First-principles data

With r²SCAN, we obtain for orthorhombic zirconium monogermanide (ZrGe) (space group Cmcm) (spin-orbit: if heavy) a resistivity at 300 K of a square wire 8 nm wide in r2SCAN, with any correction for spin-orbit coupling of 44.6 μΩ cm.
Calculations on a (20-1) slab of monoclinic Rb2Sb4O11 (space group C2/m) with r²SCAN yield a surface energy of 0.76 J/m2.
With r²SCAN, we obtain for a (20-1) slab of monoclinic bismuth tungstate (Bi2WO6) (space group C2/m) a surface energy of 0.51 J/m2.
Calculations on MgTiF6 (space group R-3) with r²SCAN+U+rVV10 yield an electrons' least distance to the next band, among the states near their edge of 0.00 eV, an electron mass in the lightest direction of 42.87 mₑ, an electron mass in the heaviest direction of 43.21 mₑ, a distance from the electrons' edge to the other spin's of 0.00 eV, an electrons' distance to the next band at their edge of 0.05 eV and a holes' least distance to the next band, among the states near their edge of 0.00 eV.
With r²SCAN, we obtain for hexagonal BiAgSr (space group P6_3/mmc) a volume of 30.3 Å³/atom. Experimentally, it has a volume of 29.10 Å³/atom (diffraction).
With r²SCAN+rVV10, we obtain for Mg3CdTe4 (space group P-4m2) a mean linear thermal expansion at 300 K in the full quasi-harmonic approximation by r2SCAN of 5.0 10⁻⁶/K, a share of the positive part of the expansion at 300 K that modes with a negative Grüneisen parameter cancel, by r2SCAN of 48 % and an adiabatic warming under pressure at 300 K by r2SCAN with dispersion forces of 3.76 K/GPa.
With HSE, we obtain for monoclinic lanthanum vanadate (LaVO4) (space group P2_1/c) a computed least direct gap of 5.25 eV and a computed band gap with spin-orbit coupling of 5.15 eV. Experiment gives it an optical gap of 3.4 eV (roughly, from a Tauc plot that assumes an indirect gap, at room temperature, by diffuse reflectance, on a polycrystal).
With HSE, we obtain for tetragonal Cd2OTe (space group I-42d) a computed band gap of 0.48 eV.
With r²SCAN, we obtain for rhombohedral ZrMgN2 (space group R-3m) a formation energy of -1.60 eV/atom.
Calculations on tetragonal Ga7PdCa2 (space group P-4m2) with Meep, on r²SCAN yield a wire-grid extinction ratio at 193 nm of 10.5 dB and a wire-grid transmittance at 193 nm of 28 %.
Calculations on a (001) slab of monoclinic RuNb4 (space group C2/m) with r²SCAN yield a work function of 3.63 eV.
With a thermal average over PBEsol's bands (fitted to HSE06's), we obtain for hexagonal scandium oxysulfide (Sc2O2S) (space group P6_3/mmc) an electrons' conductivity mass on HSE06's bands of 0.767 mₑ.